DFT results

YNi₂SiP (space group I4mm, #107) was studied in DFT-HSE06, where its theoretical energy gap equals 0.0 eV.
Within DFT-r2SCAN, PdNi2Ge4 (space group R-3m) (remark: without LO-TO splitting) is found to have a maximum zone-center phonon frequency (no LO-TO splitting) of 265 1/cm.
In₂AlAs₂Sb (space group Cm, #8) was studied in DFT-PBEsol (remark: doubtful: it relaxed to a cell whose proportions differ from the given one's by over 8%), where its volume equals 28 Å^3/atom.
Ag₃InGa₂O₆ (space group C2/m, #12) was studied in DFT-r2SCAN, where its volume equals 13 Å^3/atom.
Within PET-MAD-S 1.6 (machine-learned potential), Sr₂CaSnTe₄ (space group P2/m, #10) is found to have a Hill shear modulus of 23.95 GPa, an E_Hill of 59.43 GPa, a νH of 0.241, a speed of sound (longitudinal, polycrystalline) of 3.736 km/s, a transverse wave speed cT in a polycrystalline solid of 2.184 km/s and an elastic Debye temperature θD of 220.6 K.
Al₆PAs₂Sb₃ (space group P3m1, #156) ((0001) plane strained biaxially by +1.5%) was studied in DFT-HSE06, where its theoretical energy gap equals 0.9 eV.
Within PBEsol+DMFT, VAu₃ (space group I4/mmm, #139) (remark: not the ground state) is found to have a largest long-lived d-shell local moment in the paramagnetic state of 3.048 μB and a maximum equal-time d-shell moment of 3.281 μB.
Sr₂Ag₂AsPO₈ (space group Amm2, #38) (-2% axial strain in the [010] direction) was studied in DFT-PBEsol, where its ε(0) equals 11.
antiperovskite Mg₃NSb was studied in N12, where its theoretical energy gap equals 0.6 eV. In the lab, Mg3NSb (Pm-3m) shows a smallest direct gap of 1.3 eV (film, 295 K, optical absorption onset).
Pt4GaSn (space group P4/mmm) was studied in DFT-HSE06, where its C11 equals 196.2 GPa, its C12 equals 168.0 GPa, its C13 equals 175.8 GPa, its C33 equals 160.4 GPa and its C44 equals 51.29 GPa.
Within DFT-HSE06, LaCo2GeSi (space group I4mm) (remark: doubtful: it includes the strain energy of another functional's geometry) is found to have an E_form of -0.5 eV per atom.
Within DFT (LDA), MoIr₅Al₄ (space group P4/mmm, #123) is found to have a DOS within ~0.2 eV of EF of 0.326 states/eV per atom.